Computed values

crystal	symmetry	system	lab value	method	remark	result
La3FeAl2O9	P4/mmm	under biaxial strain of -2% in the (001) plane	-	GGA-PBEsol	doubtful	largest atomic spin magnetic moment 2.057 μB; E_strained − E_unstrained 12.23 meV per atom
CdMn2SiO6	P-3m1	-	-	GGA-PBEsol	not the ground state	largest atomic spin magnetic moment 2.974 μB
CoNi2O3	P-3m1	-	-	GGA-PBE	-	largest atomic spin magnetic moment 2.544 μB
K3MoI6	Fm-3m	-	-	HSE06@PBE	-	largest atomic spin magnetic moment 2.332 μB
GeCr2SiTe6	R3	-	-	rVV10	-	largest atomic spin magnetic moment 2.997 μB
CuCrO2	C2/m	on the lattice of PdCrO2	CuCrO2 (R-3m): ordered moment = 2.8 μB (for Cr, give or take 0.2, the largest moment of an elliptical helix, at 5 K, by neutron diffraction, on a single crystal)	GGA-PBEsol	-	largest atomic spin magnetic moment 2.697 μB
K2Mn2O3	P2_1/c	-	-	PBE+U	-	largest atomic spin magnetic moment 4.500 μB
SrMnC2O6	R-3m	-	-	r²SCAN	-	largest atomic spin magnetic moment 4.560 μB
FeNb2VO8	Imm2	-	-	r²SCAN	-	largest atomic spin magnetic moment 4.100 μB
CrBr2	P-1	+1% biaxial strain in the (001) plane	-	DFT-LDA	-	largest atomic spin magnetic moment 4.020 μB
MnZnSe2	C2/m	-1% biaxial strain in the (001) plane	-	GGA-PBEsol	-	largest atomic spin magnetic moment 3.994 μB; E_strained − E_unstrained 1.635 meV per atom; mean in-plane stress σ∥ (positive = tensile) -1.237 GPa
CaPbV2O6	Amm2	-	-	PBE+U	-	largest atomic spin magnetic moment 1.010 μB
Zn2Mn3O8	C2/m	-	-	r²SCAN	-	largest atomic spin magnetic moment 2.858 μB
Cd2MnSeTe2	Imm2	-3% biaxial strain in the (001) plane	-	HSE	-	largest atomic spin magnetic moment 4.461 μB
H12CrAs4Cl2I	C2/m	-	-	PBE0	-	largest atomic spin magnetic moment 2.991 μB
FeAlF5	Immm	-	-	GGA-PBEsol	-	largest atomic spin magnetic moment 3.313 μB